## CsCdClBr₂ (P2₁/m)
MACE-MPA-0 (machine-learned potential) results
remark: without LO-TO splitting
highest-frequency Γ mode without LO–TO splitting: 243 cm^-1

## SrPt₃Ga₄ (P4/mmm)
DFT-PBEsol results
remark: without LO-TO splitting
highest-frequency Γ mode without LO–TO splitting: 200 cm^-1

## CoPt2Ni (P2/m), +1.2% biaxial strain in the (001) plane
SevenNet-l3i5 (machine-learned potential) results
remark: without LO-TO splitting
highest-frequency Γ mode without LO–TO splitting: 257 cm^-1

## SiGeO4 (P1), at 2 GPa
DFT (r2SCAN) results
remark: without LO-TO splitting
highest-frequency Γ mode without LO–TO splitting: 1118 cm^-1

## Ta₂AuZn (Cmm2)
DFT-PBEsol results
remark: without LO-TO splitting
highest-frequency Γ mode without LO–TO splitting: 193 cm^-1

## CoAl₃ (Cmcm)
EAM (force field) results
remark: without LO-TO splitting
highest-frequency Γ mode without LO–TO splitting: 316 cm^-1

## Cd₃ZnO₄ (P4̄3m), (110) in-plane biaxial strain of +1%, no out-of-plane cell relaxation
DFT (r2SCAN) results
remark: without LO-TO splitting
highest-frequency Γ mode without LO–TO splitting: 492 cm^-1

## Cd2SrWO6 (C2/m)
DFT (r2SCAN) results
remark: without LO-TO splitting
highest-frequency Γ mode without LO–TO splitting: 809 cm^-1

## SrGaP (P4/nmm)
MACE-MPA-0 (machine-learned potential) results
remark: without LO-TO splitting
highest-frequency Γ mode without LO–TO splitting: 351 cm^-1

## CoAgGaSe₂S (P1)
PET-OMat-S (machine-learned potential) results
remark: not the ground state; without LO-TO splitting
highest-frequency Γ mode without LO–TO splitting: 334 cm^-1

## SiO₂ (I4̄2d)
DFT-PBEsol results
remark: without LO-TO splitting
highest-frequency Γ mode without LO–TO splitting: 1102 cm^-1
experiment: SiO2 (P42/mnm): highest zone-centre phonon = 966.2 cm⁻¹ (Raman)

## Ag₂CdSiO₄ (I4̄2m)
SevenNet-0 (machine-learned potential) results
remark: without LO-TO splitting
highest-frequency Γ mode without LO–TO splitting: 801 cm^-1